Computed values

Task: estimate the r²SCAN+U result for Fe7(BF4)F20 (P1).
Answer: formation energy -2.63 eV atom⁻¹

Task: estimate the r²SCAN+rVV10 result for TlCuSiTe3 (P2221).
Answer: formation energy -0.14 eV atom⁻¹

Task: estimate the r2SCAN result for LiBe4H5(BH4)4 (I4).
Answer: formation energy -0.14 eV atom⁻¹

Q: What does r2SCAN give for Y2PtO5 (P21/c) (NM calculation)?
A: The formation energy is -2.68 eV atom⁻¹.

Q: What does r²SCAN+rVV10 give for Fe2SeS2 (P1)?
A: The formation energy is -0.32 eV atom⁻¹.

Q: What does r²SCAN+U give for FeCrV2O8 (P1)?
A: The formation energy is -2.14 eV atom⁻¹.

Task: estimate the r2SCAN result for CaIr2O5 (Cmcm).
Answer: formation energy -1.42 eV atom⁻¹

In experiments on AlPO4 (P3121), the formation enthalpy is -1734 kJ/mol (298.15 K, HF solution calorimetry of Juza et al.).
Task: estimate the r2SCAN result for berlinite (AlPO4) (P3121).
Answer: formation energy -2.86 eV atom⁻¹

Q: What does r²SCAN+rVV10 give for Zn4SnO5 (Pca21)?
A: The formation energy is -1.61 eV atom⁻¹.

Q: What does r²SCAN+U give for CaCu3Ni2W2O12 (Pn-3)?
A: The formation energy is -1.75 eV atom⁻¹.

Task: estimate the r2SCAN result for CaCu3Rh2Ge2O12 (Pn-3).
Answer: formation energy -1.38 eV atom⁻¹

Q: What does r2SCAN give for FeSn2Ge (P3)?
A: The formation energy is 0.08 eV atom⁻¹.

Task: estimate the r²SCAN+rVV10 result for PtSnS2 (I4/mmm).
Answer: formation energy -0.25 eV atom⁻¹

Task: estimate the r²SCAN+rVV10 result for Sc2Sn2O5 (P21/c).
Answer: formation energy -2.75 eV atom⁻¹

Task: estimate the r²SCAN+U result for CaNiIn2O5 (C2/m).
Answer: formation energy -2.07 eV atom⁻¹

Q: What does r2SCAN give for Mn2Ni3Si3 (Pbam)?
A: The formation energy is -0.35 eV atom⁻¹.